First-principles data

tetragonal Fe$_2$NiB (I-4), +1.5% uniaxial strain along [100] / PET-OMat-S (machine-learned potential) / volume per atom 9.6 Å³/atom
hexagonal Pd$_3$InSn$_2$ (P6/mmm) / r2SCAN-L / volume per atom 20.8 Å³/atom
Fe2WCSn (P4/mmm), -2% biaxial strain in the (001) plane / r2SCAN+rVV10 / volume per atom 12.6 Å³/atom
monoclinic Ge$_7$Se$_6$Te (C2/m) / WC / volume per atom 23.0 Å³/atom
tetragonal Ba$_2$NiO$_3$F (P4/nmm) / DFT (r2SCAN) / volume per atom 15.3 Å³/atom
rhombohedral ordered CoGa$_{0.75}$Al$_{0.25}$ (R-3m), at 1.5 GPa / DFT (r2SCAN) / volume per atom 11.4 Å³/atom
orthorhombic NaTaSe$_3$ (Pnma), at 3 GPa / HISS / volume per atom 24.2 Å³/atom
SrY2Te4 (P2/m) / WC / volume per atom 35.1 Å³/atom
rhombohedral Pt$_2$Sn$_5$ (R-3m) / r2SCAN+rVV10 / volume per atom 23.4 Å³/atom
tetragonal Rh$_2$CuAl$_3$ (P4/mmm) / SevenNet-l3i5 (machine-learned potential) / volume per atom 13.5 Å³/atom
AuCu3-type UAl$_3$ / DFT (r2SCAN) (remark: not the ground state) / volume per atom 19.7 Å³/atom [measured: volume 19.23 Å³/atom (diffraction)]
Cu5Zn2Al (I4/mmm) / vdW-DF3-opt2 / volume per atom 12.3 Å³/atom